At the PET-OMAD-S (machine-learned potential) level, α-BeSO4 (4 GPa) shows an atomic volume of 11 Å^3/atom. In experiments on BeSO4 (I-4) at ambient pressure, the volume is 11.59 Å³/atom (diffraction).